Calculated properties

DFT-r2SCAN predicts that LiCN (Pnma) (remark: doubtful: it relaxed to a cell whose proportions differ from the given one's by over 8%) has a V/N of 16.8 Å³/atom. In the lab, it shows a volume of 17.69 Å³/atom (diffraction).
DFT-PBEsol gives GaAlAsSb (P2/m) a V/N of 26.4 Å³/atom.
PET-OMAD-S+D3(BJ) (machine-learned potential) gives C₅H₁₄ClN₃ (P2₁/c) a V/N of 8.3 Å³/atom. In the lab, C5H14ClN3 (P21/c) shows a volume of 8.96 Å³/atom (143 K, diffraction).
DFT-PBEsol predicts that Sr10N4SeS3 (P1) (-1% biaxial strain in the (010) plane) has a V/N of 24.3 Å³/atom.
DFT-HSE06 predicts that rhombohedral perovskite BiAlO₃ (+0.5% biaxial strain in the (11-20) plane) has a V/N of 11.2 Å³/atom.
DFT-r2SCAN predicts that the hafnium molybdenum nitride HfMo₃N₄ (C2/m) (-2% uniaxial strain along [001]) has a V/N of 10.4 Å³/atom.
rev-vdW-DF2 gives SnV₂S₅Te (P3m1) a V/N of 19.9 Å³/atom.
PET-OMat-S (machine-learned potential) gives the calcium yttrium selenide CaYSe₂ (Fd3̄m) a V/N of 25.0 Å³/atom.
DFT-r2SCAN predicts that Hf₅Cd₄Al intermetallic (P4/mmm) has a V/N of 20.3 Å³/atom.
MACE-MPA-0 (machine-learned potential) gives BaPO₃ (Fm3̄m) a V/N of 12.7 Å³/atom.
PET-OMat-S (machine-learned potential) predicts that RhIn₃ intermetallic (P4₂/mnm) has a V/N of 23.0 Å³/atom.
r2SCAN+D3(BJ) gives Nb₂CSe₂ (R3̄m) a V/N of 17.3 Å³/atom.
r2SCAN+D3(BJ) predicts that C₁₄H₃₀Cl₂N₄O₈ (P1) (at 2 GPa) has a V/N of 7.5 Å³/atom. Measurements on C14H30Cl2N4O8 (P1) at ambient pressure find a volume of 8.63 Å³/atom (293 K, diffraction).
DFT-PBEsol predicts that In2Al3P5 (R3m) (+2% biaxial strain in the (0001) plane) has a V/N of 23.0 Å³/atom.
DFT-r2SCAN gives MgTi3Pt4 (R-3m) a V/N of 16.1 Å³/atom.
HSE06+D3 predicts that the gallium aluminum sulfide GaAl₂S₃ (C2/m) has a V/N of 22.6 Å³/atom.
PET-MAD-S 1.6 (machine-learned potential) gives Ti2CuAl (P21/m) (-2.4% uniaxial strain along [100]) a V/N of 15.1 Å³/atom.
SevenNet-0 (machine-learned potential) predicts that the barium selenide BaSe (P6₃/mmc) has a V/N of 37.7 Å³/atom. In the lab, BaSe (Fm-3m) shows a volume of 35.94 Å³/atom (diffraction).
TM gives SrCoCdGa₂ intermetallic (P4/mmm) a V/N of 20.8 Å³/atom.
DFT-r2SCAN predicts that Sr3Ga2As4 (C2/m) (+0.5% uniaxial strain along [010]) has a V/N of 27.6 Å³/atom.
DFT-PBEsol gives NaClF (I4/mmm) (-1.6% biaxial strain in the (110) plane) a V/N of 16.7 Å³/atom.
HISS gives the strontium titanium oxide SrTiO₃ (R3̄c) (remark: doubtful) a V/N of 11.7 Å³/atom. Measurements on SrTiO3 (Pm-3m) find a volume of 11.85 Å³/atom (diffraction).
DFT-r2SCAN predicts that the strontium calcium cobalt carbide SrCaCo₄C₄ (I422) has a V/N of 15.1 Å³/atom.
MACE-MPA-0 (machine-learned potential) predicts that In₄AlP₃As₂ (I4̄m2) has a V/N of 26.5 Å³/atom.